First-principles data

DFT-PBEsol predicts that lithium silver oxide (LiAg3O2) in Ibam, #72 (ε_biax = +2.25% in the (001) plane, all other strains zero) has an E_strained − E_unstrained of 6.403 meV per atom and an average of the two in-plane principal stresses (tension taken as positive) of 3.499 GPa.
DFT-PBEsol predicts that scandium gallium aluminum oxide (Sc2GaAlO6) in R3, #146 (under +0.75% shear between [0001] and [1-100]) (remark: doubtful) has a directionally averaged hole effective mass (harmonic mean) of 1.566 m₀.
DFT-PBEsol predicts that wurtzite GaSb in P63mc (+1% biaxial strain in the (0001) plane) has an ε_⊥ (normal to the (0001) plane) of -0.406 %.
PET-OMat-S (machine-learned potential) predicts that CaCrO4 in I41/amd has an atomic volume of 14.2 Å3/atom. As measured, it has a volume of 13.89 Å³/atom (diffraction).
MACE-MPA-0 (machine-learned potential) gives MnCoPdNi in Pmmm (+1% biaxial strain in the (001) plane, other dimensions held) an E_strained − E_unstrained of 2.530 meV per atom and an average of the two in-plane principal stresses (tension taken as positive) of 3.074 GPa.
DFT-PBE predicts that platinum nickel silicide (PtNi3Si4) in R3, #146 has a lattice parameter a of 6.561 Å, a cell length c of 8.001 Å, a density ρ of 8.075 g/cc and a ⟨d_NN⟩ of 2.385 Å.
DFT-PBEsol gives Ga6AlP3As4 in R3m (+1.5% uniaxial strain along [11-20]) a lattice parameter a of 3.938 Å, a cell length c of 67.36 Å, a density ρ of 4.571 g/cc, a ⟨d_NN⟩ of 2.396 Å, a distance from gallium to the closest atom in its first coordination shell of 2.356 Å and a maximum first-shell Ga–neighbour separation r_max of 2.450 Å.
PBE+D3(BJ) gives NiBrI in R3m, #160 ((0001) plane strained biaxially by +3%) a calculated VBM–CBM gap of 0.50 eV.
DFT (LDA) gives zinc-blende GaP in F-43m a calculated minimum vertical band gap of 1.752 eV. Experimentally, GaP (F-43m) has a smallest direct gap of 2.88 eV (0 K, optical absorption).
DFT-PBE gives ordered Hg0.5Zn0.5 in P4/mmm, #123 a K_0 of 43 GPa.
DFT-PBE gives a sheet of VSeTe (+3% uniaxial strain along a shortest lattice vector, other dimensions held) a maximum spin magnetic moment on a single atom of 1.088 Bohr magnetons, an E_strained − E_unstrained of 6.482 meV per atom and a 2D uniaxial stress σ (positive in tension) of 1.984 N/m.
PET-OMat-S+D3(BJ) (machine-learned potential) gives ordered In0.5Ga0.5Se in R3m, #160 ((0001) plane strained biaxially by +2%) an atomic volume of 27.5 Å3/atom.